DFT results

We ran revPBE on the (110) facet of zinc-blende iron mononitride in F-43m, No. 216 (9.0 Å film) (remark: doubtful) and found that its DOS within ~0.2 eV of EF is 0.685 states/eV per atom. We ran HSE06@PBE on the (11-20) facet of ordered Na0.5Li0.5Cl in R-3m, No. 166 (11.3 Å film) and found that its theoretical lowest direct bandgap is 6.026 eV. When indium monotelluride in R3m, No. 160 is calculated with RPBE+D3, the average volume per atom is 37 Å3/atom. In the lab, InTe (Fm-3m) shows a volume of 29.22 Å³/atom (diffraction). When a sheet of TiSe2 is calculated with GGA-PBE, the work function φ is 5.3 eV. We ran GGA-PBEsol on the (100) facet of titanium cobalt gold germanide (Ti2CoAuGe2) in Pmn2_1, No. 31 (5.7 Å film) and found that its γ_surf is 1.9 J/m². When In substituting for Ge in CGeSi6 in P3m1 (1 in 4) is calculated with GGA-PBEsol (remark: doubtful: it includes the strain energy of another functional's geometry), the energy of substitution is 1.3 eV. We ran r²SCAN on the (11-20) facet of AlBN2 in R3m, No. 160 (7.2 Å film) and found that its theoretical lowest direct bandgap is 2.369 eV. When a bismuth dopant on a tin site (next to 4 Sn) in ordered Sn0.5Ge0.5 in P3m1, No. 156 (1 in 12) is calculated with r²SCAN, the DOS within ~0.4 eV of EF is 0.152 states/eV per atom. When the (110) facet of theta-aluminum oxide (8.6 Å film) is calculated with GGA-PBE, the γ_surf is 1.8 J/m². In experiments on Al2O3 (phase not stated), the mean surface energy is 0.905 J/m² (polycrystal). We ran GGA-PBEsol on ScInO3 in R32 and found that its G_Hill is 69.94 GPa, its VRH Young's modulus is 185.4 GPa, its elastic stiffness c11 is 294.6 GPa, its elastic stiffness c12 is 154.4 GPa, its elastic stiffness c13 is 120.5 GPa and its elastic stiffness c33 is 234.7 GPa. When an arsenic dopant on a phosphorus site (next to 6 Hf and 3 Ru) in hafnium ruthenium phosphide (HfRuP) in P31m, No. 157 (1 in 9) is calculated with LAK, the DOS within ~0.4 eV of EF is 0.440 states/eV per atom. When the (11-20) facet of Hf2Ti2CN3 in R-3m, No. 166 (7.8 Å film) is calculated with optB88-vdW, the DOS within ~0.2 eV of EF is 0.504 states/eV per atom. We ran GGA-PBE on the (0001) facet of D019 Mg3Sn (10.4 Å film) (remark: doubtful) and found that its DOS within ~0.2 eV of EF is 0.350 states/eV per atom. We ran PBE+D3(BJ) on the (110) facet of magnesium silver antimonide in F-43m, No. 216 (6.9 Å film) and found that its theoretical E_gap is 0.0 eV. In experiments on bulk MgAgSb (I-4c2), the band gap is 0.16 eV (estimate from experiment). We ran LDA on the (0001) surface of beta-Si3N4 in P63/m (5.8 Å film) and found that its E_vac − E_VBM is 6.4 eV. When the (11-20) facet of Nb2SC MAX phase (4.9 Å film) is calculated with GGA-PBE (remark: doubtful: it includes the strain energy of another functional's geometry), the γ_surf is 1.8 J/m².